Computed values

HISS predicts that the (010) surface of TiCoNi4Al4 (Cm) (8.1 Å film) has an electronic DOS in a window of about ±0.2 eV centered on the Fermi energy of 0.347 states/eV per atom.
MACE-MPA-0 (machine-learned potential) predicts that AlAgMg₂S₄(1 0 0) surface (I4̄2m) (t_film = 11.3 Å) has a surface energy σ of 0.83 J m⁻².
DFT-r2SCAN gives Ru3Ag2Cu2 (P-1) a calculated energy gap of 0.00 eV.
DFT-r2SCAN gives a neutral Pt-on-Se antisite (site 1 of 2) in a sheet of Pt₂SSe₃ (supercell size: 24 atoms) (remark: doubtful) an electron affinity of 4.52 eV.
HSE12s gives 6H-silicon carbide a calculated width of the largest electronic gap close to EF of 2.955 eV and a calculated E_gap (HOMO-LUMO) of 2.955 eV. In the lab, SiC (P63mc) shows a band gap of 3.02 eV (6-layer polytype, optical).
r2SCAN0 predicts that a neutral Ge vacancy (site 2 of 7) in Sn5Ge7 (P3m1) (36-atom cell) (remark: doubtful) has a net magnetic moment of the simulation cell (spin only) of 0.500 μB and a largest atomic spin magnetic moment of 0.080 μB.
DFT-r2SCAN predicts that N incorporated on the O sublattice (next to 2 Al and 1 V) in AlVO₄ (aluminium vanadate) (Pnc2) (1 of 16 replaced) has a ΔE_sub of 4.76 eV.
DFT-HSE06 predicts that GaInSc₃N₅(0 1 0) surface (Imm2) (t_film = 6.8 Å) has an electron affinity of 2.52 eV.
MN15-L gives B incorporated on the C sublattice in FeCdC₂O₆ (R3̄) (1 of 8 replaced) a net magnetic moment of the simulation cell (spin only) of 13 μB and a largest atomic spin magnetic moment of 3.967 μB.
DFT-PBEsol gives Sc incorporated on the Sr sublattice in Ca₅Sr₂Ba₅ (C2/m) (1 of 6 replaced) an electronic DOS in a window of about ±0.4 eV centered on the Fermi energy of 1.436 states/eV per atom.
AM05 predicts that TiTa5Ni2 (P-4m2) has a volume per atom of 15.7 Å3/atom.
DFT-PBEsol gives a neutral Ga-on-In antisite in Ga₂InScN₄ (R3̄m) (32-atom cell, chemical potentials of the pure elements) an energy of formation of -0.61 eV.
DFT-r2SCAN predicts that Sn incorporated on the As sublattice (4-fold site) in Ni₄Ca₂PAs₃ (C222) (1 of 9 replaced) has an electronic DOS in a window of about ±0.4 eV centered on the Fermi energy of 0.556 states/eV per atom.
DFT-PBEsol gives the (100) surface of FeNi4Al (C2/m) (3.8 Å film) a mean nearest-neighbour distance of 2.405 Å, a distance between the top and bottom atomic planes of the slab of 2.392 Å and a closest atom–atom distance of 2.392 Å.
DFT-HSE06 predicts that Pa3As4 (I-43d) has an electronic DOS in a window of about ±0.4 eV centered on the Fermi energy of 0.982 states/eV per atom.
DFT-HSE06 predicts that a neutral Ta monovacancy (site 1 of 2) in TiTa₂HfO₈ (Cm) (supercell size: 36 atoms) has an electronic DOS in a window of about ±0.4 eV centered on the Fermi energy of 0.098 states/eV per atom.
DFT-PBEsol predicts that Ga₂HgPo₄(1 0 1) surface (I4̄2m) (t_film = 5.5 Å) has a calculated smallest direct gap of 0.979 eV.
r2SCAN+rVV10 gives a neutral Mn vacancy (site 1 of 2) in Cs2Mn3Se4 (Ibam) (36-atom cell, from the pure elements) (remark: not the ground state; doubtful: it includes the strain energy of another functional's geometry) an energy of formation of 2.59 eV.
optB86b-vdW gives SnIrSe(1 0 0) surface (P2₁/c) (t_film = 11.8 Å) an E_vac − E_VBM of 4.41 eV.
DFT-r2SCAN predicts that a (100)-oriented film of SnHfSc (~8 Å thick ({110} of the parent tetragonal lattice), outermost Sc replaced by Zr) has an electronic DOS in a window of about ±0.2 eV centered on the Fermi energy of 1.014 states/eV per atom.
DFT-PBEsol predicts that Ti₃Ca₂O₈(1 1 0) surface (C2/m) (t_film = 5.2 Å) has an electron affinity of 3.72 eV.
DFT-PBEsol gives neutral H at an interstitial site in Bi₂WO₆ (bismuth tungstate) (P4₂/mnm) (supercell size: 36 atoms) a net magnetic moment of the simulation cell (spin only) of 1 μB and a largest atomic spin magnetic moment of 0.595 μB.
r2SCAN+SOC predicts that a neutral Ga monovacancy (next to 8 Ga, 2 Hf and 2 Sc) in Ga₆HfSc (P4/mmm) (supercell size: 32 atoms) (remark: doubtful) has an electronic DOS in a window of about ±0.4 eV centered on the Fermi energy of 0.303 states/eV per atom.
HISS predicts that In₂HgCu₂S₅(0 1 0) surface (Cm) (t_film = 3.9 Å) has a calculated smallest direct gap of 2.265 eV.
MS1 predicts that NbCo4Al5 (P4/mmm) has an electronic DOS in a window of about ±0.2 eV centered on the Fermi energy of 0.477 states/eV per atom.
TM predicts that Ag incorporated on the In sublattice (site 1 of 2) in In₃Au₄Sb (I4/mmm) (1 of 12 replaced) (remark: doubtful: it includes the strain energy of another functional's geometry) has a ΔE_sub of 0.77 eV.
optB88-vdW predicts that ZnPd₂Mg (Immm) has an electronic DOS in a window of about ±0.4 eV centered on the Fermi energy of 0.231 states/eV per atom.
HISS predicts that Ga₅In₂P₇ (Cm) has a calculated width of the largest electronic gap close to EF of 2.460 eV and a calculated E_gap (HOMO-LUMO) of 2.460 eV.
BEEF-vdW gives a (001)-oriented film of Ta₂TiGe₆ (~14 Å thick ({0001} of the parent hexagonal lattice), outermost Ta replaced by Mo) a work function φ of 4.62 eV.
DFT-HSE06 gives Sb incorporated on the Se sublattice (next to 1 In and 3 Zn) in AlInZn₃Se₆ (R3) (1 of 18 replaced) a calculated width of the largest electronic gap close to EF of 1.792 eV and a calculated E_gap (HOMO-LUMO) of 0.000 eV.
DFT-HSE06 gives a neutral Sc-on-Bi antisite (3-fold site) in Bi₄Sc₂Ba₃ (C2/m) (27-atom cell, chemical potentials of the pure elements) (remark: doubtful: it includes the strain energy of another functional's geometry) an energy of formation of 3.80 eV.
DFT-PBEsol predicts that WTa₅(1 1 0) surface (P4/mmm) (t_film = 4.6 Å) (remark: doubtful) has an electronic DOS in a window of about ±0.2 eV centered on the Fermi energy of 1.293 states/eV per atom.